Computed values

With DFT-PBE, we obtain for rhombohedral ordered Hf0.5Zr0.25Ti0.25N [R3m, #160] (+1.5% [11-20] uniaxial strain, lateral dimensions fixed) a DOS within ~0.2 eV of EF of 0.318 states/eV per atom.
With DFT (LDA), we obtain for WGeSiO6 [P2] a calculated bandgap energy of 3.00 eV.
With PET-OMat-S (machine-learned potential), we obtain for monoclinic ordered PbS0.25Se0.25Te0.5 [C2/m, #12] (+0.75% [100] uniaxial strain) an average volume per atom of 31.9 Å³/atom.
With DFT-PBE, we obtain for hexagonal Ba2CsPCl2 [P-6m2, #187] a ΔEf of -1.72 eV atom⁻¹.
With r²SCAN+rVV10, we obtain for monoclinic ordered HgSiS1.5Te1.5 [C2/m, #12] (remark: doubtful: it includes the strain energy of another functional's geometry) a ΔEf of -0.06 eV atom⁻¹.
With PBE0@PBE, we obtain for tetragonal ordered RbTa0.5Nb0.5O3 [P4/mmm, #123] a calculated bandgap energy of 4.01 eV.
With PET-MAD-S 1.6+D3(BJ) (machine-learned potential), we obtain for Sn3MgO4 [Amm2] (+0.8% biaxial strain in the (001) plane) an average volume per atom of 17.7 Å³/atom.
With PBE+D3(BJ), we obtain for trigonal ordered GaTe0.5Se0.25S0.25 [P3m1, #156] ((0001) in-plane biaxial strain of +2.4%) (remark: without LO-TO splitting) an ω_max(Γ) of 287 cm⁻¹.
Experimentally, PbTiO3 (P4mm) has a volume of 12.68 Å³/atom (298 K, diffraction). With PET-OMat-S (machine-learned potential), we obtain for tetragonal PTO (remark: doubtful: it relaxed to a cell whose proportions differ from the given one's by over 8%) an average volume per atom of 14.0 Å³/atom.
With HSEsol, we obtain for tetragonal WHfO5 [I4mm, #107] a calculated bandgap energy of 2.89 eV.
Calculations on CdI2-type platinum(IV) oxide ((0001) in-plane biaxial strain of +3.6%) with DFT (LDA) yield an elastic strain energy of 40.35 meV atom⁻¹ and a mean in-plane stress σ∥ (positive = tensile) of 16.48 GPa.
With DFT (LDA), we obtain for ReW2O9 [P-3m1] (-3% uniaxial strain along [11-20], other dimensions held) a mean distance to the closest neighbouring atom of 1.857 Å, a min. Re–1NN distance of 1.845 Å and a longest Re–neighbour distance in the first coordination sphere of 1.870 Å.
Calculations on rhombohedral ordered AlP0.75Sb0.25 [R3m, #160] with PET-OMAD-S (machine-learned potential) yield a ΔEf of -0.41 eV atom⁻¹.
Calculations on orthorhombic Ti2VZrSi4 [Pmmm, #47] with DFT-PBEsol yield a DOS within ~0.2 eV of EF of 0.651 states/eV per atom.
With rev-vdW-DF2, we obtain for CdGeSb2Se5 [P3m1] (-1% biaxial strain in the (0001) plane) (remark: doubtful: the gap is so narrow that the bands may be inverted) a harmonic mean of the directional hole effective masses of 0.385 mₑ.
Calculations on KBiHf2O6 [Amm2] (at 15 GPa) with DFT-PBE yield a calculated bandgap energy of 3.82 eV.